- FeAu$_2$CdZn$_4$ (space group R-3m): DFT-PBEsol volume 15 Å^3/atom
- A15 Ti$_3$Ir (space group Pm-3n): PET-MAD-S 1.6 (machine-learned potential) volume 16 Å^3/atom [expt.: volume 15.71 Å³/atom (diffraction)]
- Co3NiSi8 (space group C2/m), -3.6% uniaxial strain along [001]: GFN1-xTB (tight binding) volume 14 Å^3/atom
- Ga$_3$As$_2$Sb (space group P3m1): PET-OMAD-S (machine-learned potential) volume 25 Å^3/atom
- NaBaV$_2$F$_{11}$ (space group I4/m): PBE+U volume 12 Å^3/atom
- MoAl (space group Cmmm): PET-OMAD-S (machine-learned potential) volume 15 Å^3/atom
- Ta2VN3 (space group P-6), -2.25% biaxial strain in the (0001) plane: LAK volume 11 Å^3/atom
- LaZnPO (space group P4/nmm): DFT-PBE volume 18 Å^3/atom